Task: estimate the HSE result for an isolated sheet of CrSBr (chromium sulfur bromide) (uniaxial strain of +2.4% in the sheet plane, transverse to the shortest primitive vector, no Poisson relaxation).
Answer: largest spin moment on one atom 2.884 μB

Task: estimate the GGA-PBE result for MnS (manganese(II) sulfide) (No. 166) (-0.8% isotropic strain within the (0001) plane).
Answer: largest spin moment on one atom 4.061 μB
Experiment gives unstrained MnS (α, Fm-3m) an ordered moment of 5 μB (for Mn, 4.2 K).

Task: estimate the r²SCAN result for Y₂NiSi₄O₁₂ (No. 12).
Answer: largest spin moment on one atom 1.730 μB

Q: What does HSE give for cadmium chromium selenide spinel?
A: The largest spin moment on one atom is 3.179 μB.

Q: What does r²SCAN give for Ba₂CoO₃ (No. 15)?
A: The largest spin moment on one atom is 2.480 μB.

Q: What does DFT-LDA give for Fe₃CoPtNi (No. 156) (-2.25% isotropic strain within the (0001) plane)?
A: The largest spin moment on one atom is 2.292 μB, the energy relative to the unstrained cell is 16.16 meV/atom and the mean in-plane stress, positive in tension is -10.63 GPa.

Task: estimate the GGA-PBE result for Ti₉V₄Si (No. 194).
Answer: largest spin moment on one atom 0.000 μB

Task: estimate the GGA-PBEsol result for Ni₂SiO₄ (nickel(II) orthosilicate) (No. 227) (moments aligned ferromagnetically).
Answer: largest spin moment on one atom 1.591 μB
Experimentally, Ni2SiO4 (Pnma) has an ordered moment of 2.03 μB (for Ni, 2 K, neutron powder diffraction).